First-principles data

TiZrC2 in P4/nmm, on the lattice of HfZrC2
functional: r²SCAN
remark: doubtful
density of states within about 0.2 eV of the Fermi level: 0.138 states/eV per atom

PbGa2H2 in P-3m1
functional: PW91
density of states within about 0.2 eV of the Fermi level: 0.133 states/eV per atom

RbBiO3 in No. 221, -2.4% uniaxial strain along [110]
functional: GGA-PBEsol
density of states within about 0.2 eV of the Fermi level: 0.413 states/eV per atom
energy relative to the unstrained cell: 4.577 meV/atom
uniaxial stress, positive in tension: -3.897 GPa

Pd6Ge2Si in No. 174
functional: r²SCAN
density of states within about 0.2 eV of the Fermi level: 0.199 states/eV per atom

Sr2AlBiO6 in No. 123, on the lattice of Sr2ScBiO6
functional: LAK
remark: doubtful
density of states within about 0.2 eV of the Fermi level: 0.105 states/eV per atom

WCoCuAl in No. 99
functional: AM05
density of states within about 0.2 eV of the Fermi level: 0.559 states/eV per atom
mean Fermi velocity: 3.623 10⁵ m/s

W4Mo3 in No. 69
functional: vdW-DF-cx
density of states within about 0.2 eV of the Fermi level: 0.535 states/eV per atom

Ru3Co5 in No. 25
functional: GGA-PBE
density of states within about 0.2 eV of the Fermi level: 1.190 states/eV per atom
spin polarisation near the Fermi level: -6.56 %
largest spin moment on one atom: 1.603 μB

Sr2Co2O5 in No. 123
functional: GGA-PBE
density of states within about 0.2 eV of the Fermi level: 0.645 states/eV per atom
spin polarisation near the Fermi level: -87.54 %
largest spin moment on one atom: 2.135 μB
experiment: SrCoO2.5 (Ima2): ordered moment = 3.12 μB (for Co, give or take 0.13, the larger of two, on the octahedral site, at 10 K, by neutron diffraction, on a powder)

rock-salt yttrium monotelluride in No. 225
functional: GGA-PBE
density of states within about 0.2 eV of the Fermi level: 0.588 states/eV per atom
mean Fermi velocity: 7.806 10⁵ m/s

NbSi in Cmmm
functional: DFT-LDA
density of states within about 0.2 eV of the Fermi level: 0.513 states/eV per atom
mean Fermi velocity: 7.269 10⁵ m/s

MoMn in Cmmm, +1% uniaxial strain along [100]
functional: MS2
density of states within about 0.2 eV of the Fermi level: 0.795 states/eV per atom
mean Fermi velocity: 5.211 10⁵ m/s
spin polarisation near the Fermi level: 30.20 %
largest spin moment on one atom: 1.612 μB

Mn3WP2As2 in No. 6, +1.2% biaxial strain in the (001) plane
functional: r²SCAN
density of states within about 0.2 eV of the Fermi level: 0.437 states/eV per atom
spin polarisation near the Fermi level: 1.35 %
largest spin moment on one atom: 2.614 μB

β′-ZnAg in Pm-3m
functional: GGA-PBEsol
density of states within about 0.2 eV of the Fermi level: 0.240 states/eV per atom
mean Fermi velocity: 14.13 10⁵ m/s
shear modulus (Hill average): 28.36 GPa
Young's modulus (Hill average): 78.68 GPa
elastic constant C11: 124.9 GPa
elastic constant C12: 112.3 GPa
experiment: C11 = 101.9 GPa (ultrasonic pulse-echo data of Matsuo 1980)

Sc2BSi2 in I4/mmm
functional: GGA-PBE
density of states within about 0.2 eV of the Fermi level: 0.563 states/eV per atom
Drude plasma energy (mean over directions): 3.729 eV
Drude plasma energy (in the basal plane): 2.916 eV
Drude plasma energy (along c): 4.972 eV
resistivity times mean free path, ρλ (mean over directions): 16.71 10⁻¹⁶ Ω m²
resistivity times mean free path, ρλ (in the basal plane): 22.63 10⁻¹⁶ Ω m²

iron monosulfide in No. 129
functional: r²SCAN+rVV10
density of states within about 0.2 eV of the Fermi level: 0.484 states/eV per atom
mean Fermi velocity: 3.421 10⁵ m/s

Re3B in No. 63, -2.25% biaxial strain in the (001) plane
functional: r²SCAN
density of states within about 0.2 eV of the Fermi level: 0.526 states/eV per atom
mean in-plane stress, positive in tension: -13.88 GPa

Hf4TiCN4 in No. 160
functional: r²SCAN
density of states within about 0.2 eV of the Fermi level: 0.297 states/eV per atom

Re2S3Se in No. 156
functional: rev-vdW-DF2
density of states within about 0.2 eV of the Fermi level: 0.814 states/eV per atom
spin polarisation near the Fermi level: 9.15 %
largest spin moment on one atom: 0.190 μB

Si2CGe in No. 156
functional: rev-vdW-DF2
density of states within about 0.2 eV of the Fermi level: 0.154 states/eV per atom

FePt2Ni in P4/mmm, +2% uniaxial strain along [001], other dimensions held
functional: revPBE
density of states within about 0.2 eV of the Fermi level: 0.792 states/eV per atom
mean Fermi velocity: 3.687 10⁵ m/s
spin polarisation near the Fermi level: -54.01 %
largest spin moment on one atom: 3.217 μB

Hf3ZrN2 in No. 38, +1.5% biaxial strain in the (100) plane
functional: GGA-PBE
density of states within about 0.2 eV of the Fermi level: 0.441 states/eV per atom
energy relative to the unstrained cell: 8.466 meV/atom
mean in-plane stress, positive in tension: 5.667 GPa

In3BP2As2 in R3m
functional: r²SCAN
density of states within about 0.2 eV of the Fermi level: 0.025 states/eV per atom
shear modulus (Hill average): 30.97 GPa
Young's modulus (Hill average): 80.95 GPa
elastic constant C11: 102.9 GPa
elastic constant C12: 52.28 GPa
elastic constant C13: 41.38 GPa

HfNbN2 in No. 123
functional: GGA-PBE
density of states within about 0.2 eV of the Fermi level: 0.427 states/eV per atom
mean Fermi velocity: 8.572 10⁵ m/s

La2NiLiSb4 in No. 115, +2% biaxial strain in the (100) plane, other dimensions held
functional: GGA-PBE
density of states within about 0.2 eV of the Fermi level: 0.446 states/eV per atom
energy relative to the unstrained cell: 8.485 meV/atom
mean in-plane stress, positive in tension: 2.567 GPa

AuCuSnBi in P3m1, +2% biaxial strain in the (11-20) plane, other dimensions held
functional: GGA-PBE
density of states within about 0.2 eV of the Fermi level: 0.456 states/eV per atom
mean Fermi velocity: 7.842 10⁵ m/s
energy relative to the unstrained cell: 8.738 meV/atom
mean in-plane stress, positive in tension: 2.872 GPa

Li7Mg in No. 187, +2.4% biaxial strain in the (0001) plane, other dimensions held
functional: GGA-PBEsol
density of states within about 0.2 eV of the Fermi level: 0.499 states/eV per atom

RuRhCo2 in No. 156, -0.75% biaxial strain in the (0001) plane
functional: rSCAN
density of states within about 0.2 eV of the Fermi level: 0.976 states/eV per atom
mean Fermi velocity: 3.716 10⁵ m/s
spin polarisation near the Fermi level: -19.47 %
largest spin moment on one atom: 1.915 μB

HfZr3C3N in No. 160, +0.8% biaxial strain in the (0001) plane
functional: rev-vdW-DF2
density of states within about 0.2 eV of the Fermi level: 0.162 states/eV per atom

MoNbN2 in No. 123, on the lattice of ZrNbN2
functional: rev-vdW-DF2
density of states within about 0.2 eV of the Fermi level: 0.749 states/eV per atom
mean Fermi velocity: 4.735 10⁵ m/s
largest spin moment on one atom: 0.000 μB

ScInAl2As4 in I4/mmm
functional: GGA-PBE
density of states within about 0.2 eV of the Fermi level: 0.393 states/eV per atom

ZrTi2Nb2N5 in No. 160, -1.2% uniaxial strain along [0001]
functional: LAK
remark: doubtful: the k-mesh, or the interpolation on it, may be too coarse
density of states within about 0.2 eV of the Fermi level: 0.431 states/eV per atom